First-principles data

compound  space group  case  method  remark  result  measured
Ba<sub>2</sub>SrRuO<sub>6</sub>  #87  -0.5% biaxial strain in the (001) plane  HSE06  not the ground state  magnetic moment 0.2 μB/atom  -
Cu2InAlO4  C2/m  -  PBEsol  -  bulk modulus 154 GPa  -
CuInSSe  #24  -  B3PW91  -  theoretical band gap 1.3 eV  CuInSSe (I-42d): band gap 1.25 eV (powder, diffuse reflectance)
Mg<sub>5</sub>Co  #123  -  PBEsol  -  volume 19 Å³/atom  -
SrAgCuSi<sub>2</sub>  #119  -  HSE06  -  theoretical band gap 0.0 eV  -
AlS  R-3m  -  LDA  -  theoretical smallest direct gap 2.374 eV  -
CaAl2C2  P-3m1  -  HSE06  -  theoretical band gap 1.6 eV  -
alpha-Ti  P63/mmc  +2.4% biaxial strain in the (10-10) plane, other dimensions held  HISS  -  density of states within about 0.2 eV of the Fermi level 0.563 states/eV per atom; mean Fermi velocity 4.275 10⁵ m/s; energy relative to the unstrained cell 18.72 meV/atom; mean in-plane stress, positive in tension 7.085 GPa  -
wurtzite BeO  -  -  HSE06  -  theoretical band gap 9.6 eV  band gap 10.6 eV (wurtzite)
L12 NiPt3  Pm-3m  -  r2SCAN  -  largest spin moment on one atom 1.032 μB  -
GaAlN<sub>2</sub>  #156  -  r2SCAN  without LO-TO splitting  highest zone-center phonon 723 cm-1  -
In<sub>4</sub>NAs<sub>2</sub>P  #160  -  r2SCAN  -  density of states within about 0.2 eV of the Fermi level 0.083 states/eV per atom  -
LaPdSn<sub>2</sub>Si  #107  -  HSE06  -  volume 23 Å³/atom  -
MgZnSeTe  #9  -  r2SCAN  -  lowest optical phonon at the zone centre (negative if imaginary) 65.09 cm⁻¹; mean electronic relative permittivity 5.769; long-wavelength refractive index (mean over directions) 2.402  -
MgCdGe<sub>2</sub>As<sub>4</sub>  #82  +2% uniaxial strain along [100]  HSE06  -  volume 25 Å³/atom  -
Zn<sub>2</sub>Mg<sub>2</sub>SeTe<sub>3</sub>  #160  -  HSE06  -  theoretical band gap 2.4 eV  -